Simulation summary

Within AM05, rhombohedral RbIF6 [R-3m] is found to have a formation energy from the elements of -1.98 eV per atom.
orthorhombic Ca2MnO3 (calcium manganese oxide) [Immm] (+1.2% uniaxial deformation along [010]) was studied in DFT-LDA (remark: doubtful), where its hole effective mass (harmonic mean over directions) equals 6.262 m_e.
Within r2SCAN meta-GGA, monoclinic V3NiO8 (vanadium nickel oxide) [Cm] is found to have a formation energy from the elements of -2.29 eV per atom.
Within SCAN+rVV10, orthorhombic intermetallic Cu3ZnAl2 [Immm] is found to have a computed band gap of 0.00 eV.
orthorhombic Ge2Te3 [Pnma] was studied in r2SCAN+rVV10, where its electronic DOS in a window of about ±0.4 eV centered on the Fermi energy equals 0.130 states/eV per atom.
cubic BeHg3S4 (beryllium mercury sulfide) [P-43m] was studied in r2SCAN meta-GGA, where its incompressibility equals 67 GPa.
quaternary Heusler CrFeCoGe [F-43m] (-0.8% biaxial strain in the (001) plane) was studied in r2SCAN+rVV10, where its net spin moment equals 0.75 μB/atom. In the lab, unstrained CrFeCoGe (F-43m) shows a saturation moment per atom of 0.7625 μB (polycrystal, 1.8 K, VSM).
Within SCAN, BiFeO3 [P4mm] (-1.5% uniaxial strain along [100]) is found to have a net spin moment of 0.00 μB/atom. When BiFeO3 (perovskite) is measured, the saturation moment per atom is 0.01 μB (in a saturating field, 5 K, weak ferromagnetism of canted antiferromagnet, epitaxial film, SQUID magnetometry).
tetragonal intermetallic ZrPd2In [P4/mmm] was studied in r2SCAN meta-GGA, where its Debye temperature ΘD from the average sound velocity equals 237.4 K. In the lab, ZrPd2In (Heusler, Fm-3m) shows a Debye temperature of 236 K (ceramic, calorimetric, specific heat).
triclinic C12H10Cl2ZnN2O4 [P-1] was studied in rVV10 (remark: doubtful), where its hole effective mass (harmonic mean over directions) equals 1.540 m_e.
monoclinic Zn2HgSe2Te [Cm] was studied in HSE06 hybrid DFT, where its computed minimum vertical band gap equals 1.288 eV.
Within DFT (PBEsol), monoclinic intermetallic Nb2V2Pt [P2/m] is found to have a formation energy from the elements of -0.18 eV per atom.